Computed values

Q: What does r²SCAN+rVV10 give for NiScSi₃ in Cmmm, No. 65?
A: The bulk modulus is 138 GPa.

Q: What does r²SCAN+rVV10 give for SnRu₂Sc in Fm-3m, No. 225?
A: The bulk modulus is 191 GPa.

Task: estimate the r²SCAN result for Ni₆Ca₂As₅ in I4/mmm, No. 139.
Answer: bulk modulus 105 GPa

Q: What does r²SCAN+rVV10 give for Bi₈Ga₁₅TiP₈ in C2, No. 5?
A: The bulk modulus is 62 GPa.

Q: What does r²SCAN give for zinc diselenide (ZnSe₂) in P-42₁m, No. 113?
A: The bulk modulus is 19 GPa.

Task: estimate the r²SCAN result for RuBa₂O₃ in Immm, No. 71.
Answer: bulk modulus 97 GPa

Task: estimate the r²SCAN+rVV10 result for TaSeS in P3m1, No. 156.
Answer: bulk modulus 46 GPa

Task: estimate the PBEsol result for Mn3Pd5 in Cmmm.
Answer: bulk modulus 168 GPa

Q: What does r²SCAN+rVV10 give for Sn₂CdAs₂ in I4₁/amd, No. 141?
A: The bulk modulus is 53 GPa.

Task: estimate the r²SCAN result for Ga7SbSi8O28 in P1.
Answer: bulk modulus 118 GPa

Q: What does r²SCAN give for Ti₇MoC₁₆O₄₈ in P-1, No. 2?
A: The bulk modulus is 39 GPa.

Task: estimate the r²SCAN+rVV10 result for MgSbS₂Cl in C2/m, No. 12.
Answer: bulk modulus 40 GPa

Task: estimate the r²SCAN result for Al₁₈Ni₉Mn₈W in C2/m, No. 12.
Answer: bulk modulus 132 GPa

Task: estimate the r²SCAN result for Tl3AsSe3 in R3m.
Answer: bulk modulus 19 GPa

Task: estimate the r²SCAN result for LaNiAg in Pnma.
Answer: bulk modulus 77 GPa

Q: What does r²SCAN give for Pt₂AgSe₃ in P-3m1, No. 164?
A: The bulk modulus is 63 GPa.

Task: estimate the r²SCAN result for PtS in P42/m.
Answer: bulk modulus 159 GPa

Q: What does r²SCAN+rVV10 give for pavonite (Bi₃AgS₅)?
A: The bulk modulus is 50 GPa.

Task: estimate the r²SCAN result for TiGeSi in Fdd2.
Answer: bulk modulus 135 GPa

Experiment gives TiFe2 (P63/mmc) a bulk modulus of 193 GPa (powder, energy-dispersive XRD in diamond anvil cell).
Task: estimate the r²SCAN result for C14 Laves phase TiFe2 in P63/mmc.
Answer: bulk modulus 146 GPa

Task: estimate the r²SCAN result for Au₅Pd₅Y₂ in C2/m, No. 12.
Answer: bulk modulus 139 GPa

Task: estimate the r²SCAN result for Ni₃Co₃Fe in P6₃/m, No. 176.
Answer: bulk modulus 217 GPa

Task: estimate the r²SCAN result for fergusonite-type neodymium orthotantalate.
Answer: bulk modulus 150 GPa

Task: estimate the r²SCAN result for tetraindium triselenide (In₄Se₃) in Pnnm, No. 58.
Answer: bulk modulus 28 GPa